Calculated properties

Crystal & Symmetry & System & Theory & Remark & Result & lab value \\
\hline
Rb2MoOCl5 & I4mm & - & DD-r2SCANH & - & largest local spin magnetic moment μ_spin 0.942 μB & - \\
Ba2CoZnO2S2 & P3m1 & - & HSEsol & - & largest local spin magnetic moment μ_spin 2.586 μB & - \\
double perovskite strontium nickel tungstate & I4/m & +1% uniaxial strain along [001] & HSEsol & - & largest local spin magnetic moment μ_spin 1.727 μB & Sr2NiWO6 (I4/m): ordered moment 1.9 μB (for Ni, give or take 0.2, at 1.5 K, by neutron diffraction, on a powder) \\
Fe2Al3 & I4/mmm & - & rev-vdW-DF2 & - & largest local spin magnetic moment μ_spin 0.045 μB & - \\
Nb2TiVO8 & Cmmm & - & HISS & - & largest local spin magnetic moment μ_spin 1.667 μB & - \\
NaCuMnSe2 & Cm & +1.6% biaxial strain in the (001) plane, other dimensions held & HSE06 hybrid DFT & - & largest local spin magnetic moment μ_spin 4.405 μB & - \\
Cs2RuF6 & P-3m1 & - & optB88-vdW+SOC & - & largest local spin magnetic moment μ_spin 1.509 μB; maximum magnitude of the site-projected orbital moment 0.270 μB & - \\
Y2ScTiO6 & R-3 & - & r2SCAN meta-GGA & - & largest local spin magnetic moment μ_spin 0.762 μB; median photon energy hν for optical transitions 7.442 eV & - \\
MgNiSn2O6 & R3 & spins alternating (10-11) planes & r2SCAN meta-GGA & - & largest local spin magnetic moment μ_spin 1.692 μB; relative energy E_rel (FM-initialized state taken as zero) -0.39 meV per Ni atom & - \\
Mg2Pt9Ir & P4/mmm & - & vdW-DF2 & doubtful & largest local spin magnetic moment μ_spin 0.001 μB & - \\
BaIrGeO6 & P312 & +2% biaxial strain in the (0001) plane, other dimensions held & HSE06 hybrid DFT & - & largest local spin magnetic moment μ_spin 1.576 μB & - \\
Tl2FeSe2 & Ibam & on the lattice of K2FeSe2 & r2SCAN meta-GGA & - & largest local spin magnetic moment μ_spin 3.407 μB & - \\
SiMnSe4 & C2/m & +1% biaxial strain in the (100) plane, other dimensions held & HSE12s & - & largest local spin magnetic moment μ_spin 4.040 μB & - \\
Ba2ScRuO6 & Fm-3m & - & DFT (PBEsol) & not the ground state; doubtful: differences from other cells or methods may come from unequal k-meshes, smearings or other settings & largest local spin magnetic moment μ_spin 1.338 μB & ordered moment 2.04 μB (for Ru, 3 K, neutron powder diffraction) \\
La3FeInS7 & P6_3 & - & SCAN+rVV10 & not the ground state & largest local spin magnetic moment μ_spin 3.418 μB & - \\
NiVO4 & P2/c & at 6 GPa & HSE06 hybrid DFT & - & largest local spin magnetic moment μ_spin 0.905 μB & - \\